{"compound": "SnSSe", "system": "sheet, +0.8% biaxial strain in its plane", "method": "GGA-PBE", "remark": "doubtful", "E_vac − E_VBM [eV]": 6.7}
{"compound": "rhombohedral GdGa3B3", "space_group": "R3m, no. 160", "method": "r²SCAN", "remark": "doubtful", "density of states within about 0.2 eV of the Fermi energy [states/eV per atom]": 0.343, "spin polarization ratio near the Fermi energy [%]": -18.67}
{"compound": "monoclinic CuGaI4", "space_group": "P2/m, no. 10", "method": "PBEsol+D3(BJ)", "theoretical energy gap [eV]": 0.0}
{"compound": "tetragonal Ga2NP", "space_group": "P-4m2, no. 115", "system": "-3.6% uniaxial strain along [100], other dimensions held", "method": "PET-MAD-S 1.6 (machine-learned potential)", "lowest q = 0 optical phonon frequency ν_opt (minus sign if imaginary) [cm^-1]": 134.7}
{"compound": "SnWO5", "space_group": "Pm", "system": "+3.6% uniaxial strain along [001]", "method": "HSE06@PBE", "theoretical energy gap [eV]": 2.0}
{"compound": "ScB3N4", "space_group": "P-6m2", "method": "rev-vdW-DF2", "density of states within about 0.2 eV of the Fermi energy [states/eV per atom]": 0.168}
{"compound": "orthorhombic ZrSi2O6", "space_group": "C222, no. 21", "method": "DFT-LDA", "remark": "doubtful", "harmonic average of the effective mass of holes over crystal directions [m_0]": 1.824}
{"compound": "monoclinic Cs2PbSe3", "space_group": "C2/m, no. 12", "system": "at 6 GPa", "method": "HSE06@PBE", "theoretical E_g^dir [eV]": 0.733}
{"compound": "trigonal WMo2ReS8", "space_group": "P3m1, no. 156", "method": "GGA-PBE", "density of states within about 0.4 eV of the Fermi energy [states/eV per atom]": 0.256, "largest atomic spin magnetic moment [μ_B]": 0.000}
{"compound": "monoclinic ordered Sn0.5Si0.5O2", "space_group": "C2, no. 5", "system": "+1.5% uniaxial strain along [010], other dimensions held", "method": "GGA-PBE", "mean nearest-neighbour distance [Å]": 1.768, "smallest first-neighbour distance of tin [Å]": 1.950, "maximum distance from Sn to its first-shell neighbors [Å]": 1.979}
{"compound": "B1 SrS", "system": "+1.2% biaxial strain in the (110) plane", "observed": "unstrained SrS (Fm-3m): volume = 27.26 Å³/atom (diffraction)", "method": "GGA-PBEsol", "average volume per atom [Å³ per atom]": 27}
{"compound": "hexagonal Pt2Al", "space_group": "P63/mmc, no. 194", "method": "r²SCAN", "theoretical density [g/cm3]": 15.66, "mean nearest-neighbour distance [Å]": 2.576, "unit cell dimension a [Å]": 4.294, "c lattice constant [Å]": 5.538, "mean distance between the platinum site and the 14 closest atoms [Å]": 2.885}
{"compound": "ZrTiO4", "space_group": "P-4m2", "method": "GGA-PBE", "remark": "doubtful", "electron effective mass m* [m_0]": 1.04}
{"compound": "monoclinic TaNbCN", "space_group": "Pm, no. 6", "system": "-1% biaxial strain in the (001) plane", "method": "GGA-PBEsol", "average volume per atom [Å³ per atom]": 11}
{"compound": "monoclinic Mg2TiSiO6", "space_group": "Cm, no. 8", "method": "rigid-ion Morse (force field)", "lowest q = 0 optical phonon frequency ν_opt (minus sign if imaginary) [cm^-1]": 130.2}
{"compound": "tetragonal TaMoCo6", "space_group": "P4/mmm, no. 123", "method": "GGA-PBEsol", "formation energy from the elements [eV atom⁻¹]": -0.2}